| Crystal | Space group | Theory | Result | experiment |
|---|---|---|---|---|
| NaYCoWO6 | P21, #4 | r2SCAN+U | net magnetic moment 0.0 μB per atom | - |
| MgCoC | P42/mmc | r2SCAN | formation energy 0.3 eV per atom | - |
| MgIn2SiN4 | P21/c | r2SCAN | volume 13 Å³ per atom | - |
| TaNb2C3 | R3m, #160 | r2SCAN | net magnetic moment 0.0 μB per atom | - |
| zircon-type ZrSiO4 | - | DD-r2SCANH with spin-orbit coupling | calculated band gap 7.7 eV | band gap 7.1 eV (estimate from synchrotron-excited luminescence spectra) |
| Sr2VO4F | P-1, #2 | r2SCAN | net magnetic moment 0.0 μB per atom | - |
| LiBa2BrO6 | Fm-3m, #225 | r2SCAN | formation energy -1.6 eV per atom | - |
| Sr4Ca4Ti3Ge5O24 | P1, #1 | HSE06 | calculated band gap 4.4 eV | - |